We ran DFT-LDA on RuIr₃Co (100) (C2/m, no. 12) (9.7 Å film) and found that its E_vac − E_F is 5.36 eV.
When La₅Cu₂Bi (I4/mcm, no. 140) is calculated with r2SCAN+SOC, the near-Fermi-level density of states (DOS, window half-width ≈ 0.4 eV) is 1.120 states/eV per atom.
When Nb₃WMo₂ (100) (Cmmm, no. 65) (9.0 Å film) is calculated with hybrid DFT (HSE06), the near-Fermi-level density of states (DOS, window half-width ≈ 0.2 eV) is 0.685 states/eV per atom.
We ran EAM (force field) on the (010) surface of Ti6WAl5 (Cmmm) (6.2 Å film) and found that its surface formation energy is 1.01 J/m2.
When a neutral C monovacancy in Hf₂ZnC (P2₁/m, no. 11) (32-atom cell, from the pure elements) is calculated with MACE-MPA-0 (machine-learned potential), the formation energy E_f is 2.59 eV.
We ran DFT (r2SCAN) on Hf₃NbCN₂ (I4mm, no. 107) and found that its near-Fermi-level density of states (DOS, window half-width ≈ 0.4 eV) is 0.402 states/eV per atom.
When MnCu₂Zn₆ (010) (C2/m, no. 12) (3.8 Å film) is calculated with DFT (PBEsol) (remark: not the ground state), the magnetic moment per atom is 0.40 Bohr magnetons per atom.
When Ag₅Ga₄ (110) (I4/mmm, no. 139) (21.0 Å film) is calculated with hybrid DFT (HSE06) (remark: doubtful: it includes the strain energy of another functional's geometry), the surface formation energy is 0.49 J/m2.
We ran SOGGA11 on a Hg substitutional on Ga (site 1 of 3) in Ga₅AlN₆ (Pmm2, no. 25) (1 in 20) (remark: doubtful: it includes the strain energy of another functional's geometry) and found that its substitution energy is 5.17 eV.
When Ti₃Te (111) (Pm3̄m, no. 221) (11.8 Å film) is calculated with r2SCAN+SOC, the E_vac − E_F is 3.84 eV.
We ran hybrid DFT (HSE06) on CuCrO2 (Cmcm) and found that its theoretical max. energy gap near E_F is 3.252 eV, its theoretical highest occupied to lowest unoccupied eigenvalue gap is 3.252 eV and its largest local magnetic moment (spin contribution) is 2.577 μB. In experiments on CuCrO2 (R-3m), the ordered moment is 2.8 μB (single crystal, for Cr, 5 K, neutron diffraction). In experiments on CuCrO2 (R-3m), the band gap is 3.2 eV.
We ran r2SCAN+D3(BJ) on a neutral Pt antisite on the S site in PtSTe (C2/m, no. 12) (36-atom cell, from the pure elements) and found that its formation energy E_f is 0.68 eV.
When Sc₅Sb₄Bi (Immm, no. 71) is calculated with r2SCAN+SOC, the near-Fermi-level density of states (DOS, window half-width ≈ 0.4 eV) is 0.182 states/eV per atom.
When VMoAs₄ (010) (Cm, no. 8) (6.5 Å film) is calculated with BEEF-vdW (remark: doubtful: it includes the strain energy of another functional's geometry), the surface formation energy is 1.39 J/m2.
When a P substitutional on O (site 6 of 7) in PbZr₃O₇ (P2₁/m, no. 11) (1 in 28) is calculated with DD-RSH-CAM, the theoretical highest occupied to lowest unoccupied eigenvalue gap is 2.599 eV, the net spin magnetic moment per cell is 1 μB and the largest local magnetic moment (spin contribution) is 0.439 μB.
When the (001) surface of Fe2Pd7 (Fmmm) (11.6 Å film) is calculated with HSEsol, the E_vac − E_F is 4.77 eV.
When Ga₂Al₂NP₃ (P1, no. 1) is calculated with LAK, the theoretical max. energy gap near E_F is 1.057 eV and the theoretical highest occupied to lowest unoccupied eigenvalue gap is 1.057 eV.
We ran r2SCAN+D3(BJ)-ATM on Ra₂PdO₃ (001) (Immm, no. 71) (13.5 Å film) and found that its valence band maximum below the vacuum level is 2.06 eV.
When a Be substitutional on In (11-fold site) in Pt₂In₃ (P3̄m1, no. 164) (1 in 18) is calculated with SCAN, the near-Fermi-level density of states (DOS, window half-width ≈ 0.4 eV) is 0.223 states/eV per atom.
We ran hybrid DFT (HSE06) on a neutral Al antisite on the Ga site in BaZnGa₂Al (I4̄m2, no. 119) (25-atom cell) and found that its near-Fermi-level density of states (DOS, window half-width ≈ 0.4 eV) is 0.286 states/eV per atom.
We ran DFT (PBEsol) on ordered Rb₀.₅K₀.₅Au (Amm2, no. 38) and found that its formation energy per atom is -0.16 eV/atom.
We ran hybrid DFT (HSE06) on ordered ZnSe₀.₆Te₀.₄ (112̄0) (R3m, no. 160) (6.2 Å film) and found that its nearest-neighbor distance averaged over all atoms is 2.474 Å, its z_max − z_min of the slab's atomic positions is 4.771 Å and its shortest nearest-neighbor distance is 2.395 Å.
When a Zn substitutional on Cu in RbCuO (I4/mmm, no. 139) (1 in 12) is calculated with r2SCAN+D3(BJ)-ATM (remark: doubtful: a missing or small moment may come from starting with too little spin, or none), the theoretical highest occupied to lowest unoccupied eigenvalue gap is 0.000 eV.
When a slab model of the (101̄1) surface of Au₃SnBi₃ (about 14 Å thick (on the ordered crystal's own axes), with Pb for the outermost Bi) is calculated with hybrid DFT (HSE06), the theoretical VBM–CBM gap is 0.00 eV.